DFT results

crystal, space group, method, remark, formation energy from the elements [eV per atom], experiment
VNbC2, "I41/amd, tetragonal", r²SCAN+rVV10, doubtful: it includes the strain energy of another functional's geometry, -0.59, -
LaAlF6, "Fm-3m, cubic", GGA-PBEsol, -, -3.84, -
LuCoBN, "P4/nmm, tetragonal", MACE-MPA-0 (machine-learned potential), -, -1.16, -
Ag2CaSrCl6, "R3, rhombohedral", revTPSS, doubtful: it includes the strain energy of another functional's geometry, -1.62, -
HgGeO3, "R-3c, rhombohedral", HSE, doubtful: it includes the strain energy of another functional's geometry, -1.00, -
Nb4WCN4, "P-6m2, hexagonal", r²SCAN, -, -0.94, -
GdY5Ag4Al2, "I4/mmm, tetragonal", r²SCAN, -, -0.38, -
LiAuH2, R-3m, r²SCAN, -, -0.28, -
K4CaSnSe2Te2, "Pm, monoclinic", r²SCAN, -, -1.19, -
Mo2SnC, P-6m2, r²SCAN, -, 0.21, -
ZnSiP2, "Cm, monoclinic", r²SCAN, -, -0.35, ZnSiP2 (I-42d): formation enthalpy = -123.9 kJ/mol
NbNi3, P63/mmc, r²SCAN, -, -0.27, NbNi3 (δ): formation enthalpy = -130 kJ/mol
CdF2, Pnma, PBEsol+D3(BJ), -, -2.23, "CdF2 (Fm-3m): formation enthalpy = -700 kJ/mol (298 K, thermochemical tables)"
CoRh3O8, "R-3m, rhombohedral", r²SCAN, doubtful: it includes the strain energy of another functional's geometry, -0.78, -
Mg2STe, "P3m1, trigonal", GGA-PBEsol, -, -1.06, -
Mg2Cd2ZnTe5, "Imm2, orthorhombic", r²SCAN, -, -0.75, -